DFT results

Q: What does DFT-PBEsol give for SnSi3 [P-4m2] (-1.6% uniaxial strain along [100])?
A: The polycrystalline shear modulus in the Voigt-Reuss-Hill approximation is 47.01 GPa, the polycrystalline Young's modulus (Hill) is 117.7 GPa, the total energy per atom referenced to zero strain is 2.414 meV/atom, the uniaxial tensile stress (negative in compression) is -2.139 GPa, the ν (Hill average) is 0.252 and the isotropic aggregate VP is 6.219 km s⁻¹.

Q: What does PET-OMAD-S (machine-learned potential) give for NaInS2 [R-3m]?
A: The volume per atom is 20.8 Å^3/atom.
Experimentally, NaInS2 (R-3m) has a volume of 20.76 Å³/atom (diffraction).

Task: estimate the DFT-PBEsol result for SrPb3 [Pm-3m].
Answer: B0 40 GPa

Q: What does DFT (LDA) give for ZrInN2 [P4/mmm]?
A: The mean density of states in a window of roughly ±0.4 eV centred on EF is 0.286 states/eV per atom.

Task: estimate the DFT-PBEsol result for ω-zirconium [P6/mmm].
Answer: mean density of states in a window of roughly ±0.2 eV centred on EF 0.965 states/eV per atom, average vF 3.379 10⁵ m/s, polycrystalline shear modulus in the Voigt-Reuss-Hill approximation 45.57 GPa, polycrystalline Young's modulus (Hill) 119.0 GPa, elastic stiffness c11 175.3 GPa and elastic stiffness c12 78.79 GPa
In experiments on Zr (P6/mmm), the shear modulus is 45.1 GPa (ultrasonic interferometry at 6.9-10.9 GPa) and the Young's modulus is 118.3 GPa (ultrasonic velocities).

Q: What does PET-OMAD-S (machine-learned potential) give for CaNi2Ge2 [I4/mmm]?
A: The volume per atom is 16.1 Å^3/atom.

Q: What does GW (G₀W₀@PBE) give for InGaN2 [R3m] ([0001] axis strained uniaxially by +1%)?
A: The calculated minimum direct band gap is 0.765 eV.
Experiment gives In0.5Ga0.5N (alloy, wurtzite, P63mc) a band gap of 1.75 eV (film, 295 K, optical absorption).

Task: estimate the PET-OMat-S (machine-learned potential) result for rock-salt LaSe [Fm-3m] (+0.5% biaxial strain in the (001) plane) (remark: without LO-TO splitting).
Answer: highest phonon wavenumber at q = 0 (without LO–TO splitting) 176 1/cm

Q: What does PET-OMat-S (machine-learned potential) give for WMo5Pt2 [P-4m2] (remark: without LO-TO splitting)?
A: The highest phonon wavenumber at q = 0 (without LO–TO splitting) is 252 1/cm.

Q: What does DFT-PBEsol give for CaZn2As2 [P-3m1]?
A: The elastic stiffness c33 is 111.0 GPa, the elastic stiffness c44 is 25.16 GPa, the ν (Hill average) is 0.263, the isotropic aggregate VP is 4.638 km s⁻¹, the S-wave velocity of the polycrystalline material is 2.630 km s⁻¹ and the Debye temperature from elastic constants is 318.7 K.

Task: estimate the DFT-r2SCAN result for SrMoSe4 [I4_1/a].
Answer: volume per atom 30.1 Å^3/atom

Task: estimate the PET-OMAD-S (machine-learned potential) result for TiRuIrAl [F-43m].
Answer: volume per atom 13.7 Å^3/atom

Task: estimate the DFT-PBEsol result for B3AlN4 [P3m1].
Answer: density 3.426 g/cm^3, average nearest-neighbor distance ⟨dNN⟩ 1.584 Å, a 2.689 Å, c 8.932 Å and ⟨dNN⟩ (B site, 4-fold coordination) 1.617 Å

Task: estimate the DFT-PBEsol result for InAlNSb [R3m].
Answer: mean density of states in a window of roughly ±0.2 eV centred on EF 0.235 states/eV per atom, intraband plasma frequency ωp (isotropic average) 3.071 eV, basal-plane Drude plasma energy ħω_p 3.418 eV, ωp ∥ c 2.220 eV, orientation-averaged ρλ product 33.22 10⁻¹⁶ Ω m² and ρλ figure of merit for basal-plane transport 27.88 10⁻¹⁶ Ω m²

Q: What does vdW-DF-C09 give for SrHgO2 [R-3m]?
A: The volume per atom is 19.5 Å^3/atom.
In the lab, SrHgO2 (P3221) shows a volume of 20.14 Å³/atom (diffraction).

Task: estimate the DFT-PBEsol result for CaZn2P2 [P-3m1] ([0001] axis strained uniaxially by -2%).
Answer: frequency of the lowest Γ-point optical mode (negative values denote imaginary frequencies) 92.98 1/cm, average lattice thermal conductivity at 300 K 7.490 W/(m K), phonon thermal conductivity κph in the plane normal to c at 300 K 8.421 W/(m K), c-axis κ_lat at 300 K 5.630 W/(m K) and average lattice thermal conductivity of the isotopically pure crystal at 300 K 7.751 W/(m K)
When unstrained CaZn2P2 (P-3m1) is measured, the thermal conductivity is 3.3 W/(m K) (295 K, experimental lattice thermal conductivity).

Task: estimate the DFT-PBEsol result for theta-tantalum(III) nitride.
Answer: elastic stiffness c33 858.6 GPa, elastic stiffness c44 255.2 GPa, ν (Hill average) 0.215, isotropic aggregate VP 6.817 km s⁻¹, S-wave velocity of the polycrystalline material 4.105 km s⁻¹ and Debye temperature from elastic constants 614.3 K

Task: estimate the DFT-r2SCAN result for TaVC2 [P-3m1].
Answer: B0 295 GPa

Task: estimate the DFT-r2SCAN result for MgHgSe2 [P3m1].
Answer: calculated band-gap energy 0.67 eV

Task: estimate the DFT (LDA) result for NaIn2 [P6_3/mmc].
Answer: formation energy from the elements -0.16 eV atom⁻¹

Q: What does DFT-PBEsol give for Al2CGe [P6_3/mmc] (remark: doubtful)?
A: The ρ(300 K) is 34.1 uOhm cm.

Q: What does DFT-PBE give for B2 CuPd?
A: The B0 is 154 GPa.

Task: estimate the DFT-PBE result for zinc-blende GaSb [F-43m].
Answer: volume per atom 30.5 Å^3/atom

Task: estimate the PBE0 result for CsCl-type caesium bromide (at 2 gigapascals).
Answer: calculated band-gap energy 6.51 eV
Experimentally, CsBr (Pm-3m) at ambient pressure has a band gap of 7.18 eV.

Task: estimate the PET-MAD-S 1.6 (machine-learned potential) result for ScYGaN3 [P3m1].
Answer: frequency of the lowest Γ-point optical mode (negative values denote imaginary frequencies) 90.24 1/cm

Task: estimate the PET-OMat-S (machine-learned potential) result for Ti3Ta3Al2 [R32].
Answer: formation energy from the elements -0.18 eV atom⁻¹

Task: estimate the AM05 result for Heusler LuNi2Sn [Fm-3m].
Answer: mean density of states in a window of roughly ±0.2 eV centred on EF 0.655 states/eV per atom and average vF 3.811 10⁵ m/s

Q: What does DFT-PBEsol give for infinite-layer CaCuO2 (at 5 gigapascals)?
A: The ρ(300 K) is 5.5 uOhm cm.

Q: What does DFT-PBE give for W3Ti2 [I4/mmm] (lattice parameters set to W3Mo2 values)?
A: The mean density of states in a window of roughly ±0.2 eV centred on EF is 1.140 states/eV per atom.

Task: estimate the DFT-r2SCAN result for A15 Ta3Sn.
Answer: mean density of states in a window of roughly ±0.2 eV centred on EF 1.014 states/eV per atom

Q: What does GW (G₀W₀@PBE) give for CdZnS2 [P-4m2]?
A: The calculated minimum direct band gap is 2.400 eV.

Task: estimate the DFT-PBEsol result for α-lithium aluminium oxide.
Answer: calculated minimum direct band gap 6.499 eV